{"formula": "A15 SnNb3", "sg": "Pm-3n", "case": "Sn-site Sb, 12.5% Sb-doped", "xc": "PBE", "remark": "doubtful", "density of states within about 0.4 eV of the Fermi energy [states/eV per atom]": 1.020}
{"formula": "hcp Ir", "case": "(0001) face, 20.0 Å thin film", "xc": "RPBE", "workfunction [eV]": 5.42, "observed": "Ir (Fm-3m): work function 5.46 eV"}
{"formula": "HgBa", "sg": "R-3m", "xc": "LDA", "density of states within about 0.4 eV of the Fermi energy [states/eV per atom]": 0.735}
{"formula": "MgF2", "sg": "Imma", "case": "neutral F monovacancy (3-fold site), 24-atom simulation cell", "xc": "PBE", "mean radial shift ⟨Δr⟩ of the defect's first neighbours (negative if inward) [Å]": 0.026, "largest host-atom relaxation distance [Å]": 0.088}
{"formula": "Sn2NiPtZr2", "sg": "R3m", "xc": "PBE", "formation enthalpy [eV per atom]": -0.84}
{"formula": "CdLi3", "sg": "Fm-3m", "case": "neutral Cd antisite on the Li site (next to 8 Li), 32-atom simulation cell", "xc": "PBEsol", "mean radial shift ⟨Δr⟩ of the defect's first neighbours (negative if inward) [Å]": -0.017, "largest host-atom relaxation distance [Å]": 0.017}
{"formula": "Ta2O5", "sg": "Cmmm", "case": "(010) face, 13.0 Å thin film", "xc": "PBE", "remark": "doubtful: it includes the strain energy of another functional's geometry", "specific surface energy [J/m2]": 0.61}
{"formula": "Ni2LaSi", "sg": "R-3m", "case": "(11-20) face, 6.0 Å thin film", "xc": "PBE", "remark": "doubtful: it includes the strain energy of another functional's geometry", "specific surface energy [J/m2]": 1.41}
{"formula": "Sn3HfTe6S2", "case": "two-dimensional crystal", "xc": "optB88-vdW", "remark": "doubtful", "workfunction [eV]": 5.44}
{"formula": "PbBr2", "sg": "P63mc", "case": "two-dimensional crystal, 2-layer", "xc": "rVV10", "IP [eV]": 7.05}
{"formula": "ordered AlP0.25Sb0.25As0.5", "sg": "Cm", "xc": "r²SCAN+D3(BJ)", "calculated electronic band gap [eV]": 1.20}
{"formula": "Al4CuCdO8", "sg": "F-43m", "xc": "PBEsol", "magnetic moment [μ_B/atom]": 0.07}
{"formula": "ZnGaInO4", "sg": "R3m", "case": "(11-20) face, 8.3 Å thin film", "xc": "HSE06", "conduction band minimum below the vacuum level [eV]": 4.20}
{"formula": "Al2O3", "sg": "R3m", "case": "(11-20) surface, 7.6 Å film", "xc": "PBE", "specific surface energy [J/m2]": 1.42, "observed": "Al2O3 (phase not stated): mean surface energy 0.905 J/m² (polycrystal)"}
{"formula": "CuPt-ordered InP0.5As0.5", "xc": "r2SCAN", "calculated electronic band gap [eV]": 0.56}
{"formula": "Ga3In3Se4Te2", "case": "two-dimensional crystal", "xc": "PBE0@PBE", "conduction band minimum below the vacuum level [eV]": 3.52}
{"formula": "NiAs-type CrSb", "case": "(11-20) face, 7.9 Å thin film", "xc": "PBE", "workfunction [eV]": 4.39}
{"formula": "ScMg3", "sg": "Pm-3m", "case": "(111) face, 7.8 Å thin film", "xc": "PBEsol", "nearest-neighbor distance averaged over all atoms [Å]": 3.135, "distance between the top and bottom atomic planes of the slab [Å]": 5.147, "separation of the closest pair of atoms [Å]": 3.128}
{"formula": "ordered Ge0.5Si0.5O2", "sg": "Cmmm", "case": "(010) face, 12.3 Å thin film", "xc": "PBEsol+D3", "IP [eV]": 7.81}
{"formula": "Hf2CH", "sg": "R-3m", "case": "C-site N, on 1 of 7 sublattice sites", "xc": "PBEsol", "cell parameter a [Å]": 3.263, "lattice parameter c [Å]": 15.53, "average distance from the dopant site to its 6 nearest neighbors [Å]": 2.228, "atomic volume change ΔΩ/Ω_0 [%]": -0.771}
{"formula": "BiSnSbSe4", "sg": "R3m", "case": "neutral Sn antisite on the Bi site, relative to the pure elements, supercell of 28 atoms", "xc": "PET-OMat-S (machine-learned potential)", "remark": "doubtful: it includes the strain energy of another functional's geometry", "formation energy [eV]": -0.05}
{"formula": "w-AlN", "case": "(11-20) face, 6.3 Å thin film", "xc": "HSE06@PBE", "calculated electronic band gap [eV]": 4.03, "observed": "bulk AlN (wurtzite, P63mc): band gap 6.0 eV (300 K)"}
{"formula": "ordered In0.8Al0.1Ga0.1P0.6As0.4", "sg": "P1", "xc": "PBE", "ΔE_mix vs. Cm In4GaP3As2 and Cm In4AlP3As2 [meV atom⁻¹]": 0.191}
{"formula": "LiNa5C6", "sg": "Imm2", "xc": "optB88-vdW", "m_e* [m0]": 0.82}
{"formula": "MoSTe", "sg": "Cm", "case": "two-dimensional crystal, 1 ML", "xc": "PET-MAD-S 1.6+D3(BJ) (machine-learned potential)", "cleavage energy [J/m2]": 0.41}
{"formula": "AuSrSi3", "sg": "I4mm", "xc": "r2SCAN", "density of states within about 0.2 eV of the Fermi energy [states/eV per atom]": 0.245}
{"formula": "ScInO3", "sg": "Pna21", "xc": "PBEsol", "remark": "doubtful: it includes the strain energy of another functional's geometry", "formation enthalpy [eV per atom]": -2.58}
{"formula": "In2GaSb2As", "sg": "Imm2", "xc": "PBE", "remark": "doubtful: it includes the strain energy of another functional's geometry", "formation enthalpy [eV per atom]": -0.14}
{"formula": "Hf5CN4", "sg": "R-3m", "case": "neutral interstitial O atom, 30-atom simulation cell", "xc": "LDA", "density of states within about 0.4 eV of the Fermi energy [states/eV per atom]": 0.222}
{"formula": "HfTiGe2Si2", "sg": "F222", "case": "neutral Si vacancy, 36-atom cell", "xc": "rev-vdW-DF2", "density of states within about 0.4 eV of the Fermi energy [states/eV per atom]": 0.448}
{"formula": "wurtzite CdS", "case": "(10-10) face, 7.3 Å thin film", "xc": "PBE0@PBE", "conduction band minimum below the vacuum level [eV]": 3.84, "observed": "CdS (P63mc): electron affinity 4.8 eV (single crystal, photoemission)"}
{"formula": "Sn2Mg2As3", "sg": "R3m", "case": "(11-20) face, 4.0 Å thin film", "xc": "PET-OMAD-S (machine-learned potential)", "specific surface energy [J/m2]": 0.45}